r2SCAN meta-GGA gives a 2D slab of ZrSSe (lattice parameters set to SnSSe values) a hole mass (harmonic mean over directions) of 0.237 m_e. GLLB-SC predicts that a 2D slab of InSe (strained +3% along both in-plane axes) (remark: doubtful) has a hole mass (harmonic mean over directions) of 2.639 m_e. r2SCAN meta-GGA gives PbSc₄Te₇ in P-3m1, #164 a hole mass (harmonic mean over directions) of 0.443 m_e. DFT (PBE) predicts that GeSiN₂O in P2₁, #4 (remark: doubtful) has a hole mass (harmonic mean over directions) of 7.835 m_e. GFN1-xTB (tight binding) predicts that MoWS4 in P-6m2 (+0.8% biaxial strain in the (0001) plane) (remark: doubtful: it relaxed to a cell whose proportions differ from the given one's by over 8%) has a hole mass (harmonic mean over directions) of 0.696 m_e, an energy relative to the unstrained cell of 1.485 meV/atom and a mean in-plane stress, positive in tension of 1.676 GPa. DFT (PBE) predicts that Al6P5As in P3m1 (at 2 GPa) has a hole mass (harmonic mean over directions) of 0.395 m_e. DFT (PBEsol) gives NaInI₂O₆ in Pc, #7 (remark: doubtful) a hole mass (harmonic mean over directions) of 1.512 m_e. r²SCAN+D3(BJ) predicts that SiPCl in P1, #1 (+0.8% strain applied along the [001] axis) has a hole mass (harmonic mean over directions) of 0.412 m_e, an energy relative to the unstrained cell of 0.424 meV/atom and a uniaxial stress, positive in tension of 0.751 GPa. DFT-LDA gives BaNa2S2 in P-3m1 a hole mass (harmonic mean over directions) of 0.916 m_e, a shear modulus (Hill average) of 23.38 GPa, a Young's modulus (Hill average) of 59.27 GPa, an elastic constant C11 of 72.58 GPa and an elastic constant C12 of 25.99 GPa. DFT (PBE) predicts that a sheet of BiSbGa2Te6 (+3% biaxial strain in its plane) (remark: doubtful) has a hole mass (harmonic mean over directions) of 0.539 m_e. DFT (PBE) predicts that M'-LuTaO4 in P2/c (+1% uniaxial strain along [010]) has a hole mass (harmonic mean over directions) of 2.135 m_e. DFT (PBEsol) gives a sheet of InGaSSe (-0.5% biaxial strain in its plane) a hole mass (harmonic mean over directions) of 3.008 m_e, an energy relative to the unstrained cell of 0.586 meV/atom and a mean in-plane stress, positive in tension of -0.443 N/m. optB88-vdW predicts that KPb2O6I in Fm-3m (remark: doubtful) has a hole mass (harmonic mean over directions) of 2.588 m_e. optB88-vdW predicts that Ge₂SiN₄ in Cc, #9 (+2.25% [010]/[001] shear strain) (remark: doubtful) has a hole mass (harmonic mean over directions) of 1.432 m_e. DFT (PBE) gives Na₃AsSe₄ in P-42₁c, #114 a hole mass (harmonic mean over directions) of 0.809 m_e. DFT-LDA gives LiOH in P4/nmm a hole mass (harmonic mean over directions) of 1.667 m_e. r²SCAN+rVV10 predicts that Ge2SbSe2I3 in Cmcm has a hole mass (harmonic mean over directions) of 1.362 m_e. DFT (PBEsol) predicts that InGaO₃ in Cm, #8 (-1.6% strain applied along the [001] axis) has a hole mass (harmonic mean over directions) of 1.921 m_e, an energy relative to the unstrained cell of 1.264 meV/atom and a uniaxial stress, positive in tension of -2.019 GPa. DFT (PBE) gives defect chalcopyrite CdGa₂S₄ in I-4, #82 a hole mass (harmonic mean over directions) of 0.520 m_e. When it is measured, the hole mass is 0.59 m_e (single crystal, 10 K, analysis of measured exciton spectra). DFT-LDA gives InGaAlP₃ in P3m1, #156 (+1.2% [1-100]/[0001] shear strain) a hole mass (harmonic mean over directions) of 0.238 m_e, an energy relative to the unstrained cell of 0.375 meV/atom and a shear stress of 0.467 GPa. DFT (PBE) gives a 2D slab of MnBiSbTe₄ a hole mass (harmonic mean over directions) of 0.391 m_e and a largest spin moment on one atom of 4.084 μB. DFT-LDA predicts that YScInN₃ in P3m1, #156 (remark: doubtful) has a hole mass (harmonic mean over directions) of 0.414 m_e. DFT-LDA predicts that alumotantite (AlTaO₄) (+1% biaxial strain in (001), no Poisson relaxation) has a hole mass (harmonic mean over directions) of 1.425 m_e. DFT-LDA gives Bi₂S₃ in Pnma, #62 (+2% uniaxial deformation along [010], cell otherwise fixed) a hole mass (harmonic mean over directions) of 1.651 m_e.